First-principles data

[r²SCAN] MgCu2-type Pd2Ba, ε_biax = +2.4% in the (001) plane: volume = 22 A^3/atom
[PET-OMAD-S (machine-learned potential)] In4SbBi3 in P4mm: volume = 29 A^3/atom
[TPSS] h-ScN in P63/mmc: volume = 14 A^3/atom; vs lab value: ScN (Fm-3m): volume = 11.46 Å³/atom (diffraction)
[GGA-PBEsol] MoWO6 in P21, uniaxial [010] strain of +3%: volume = 14 A^3/atom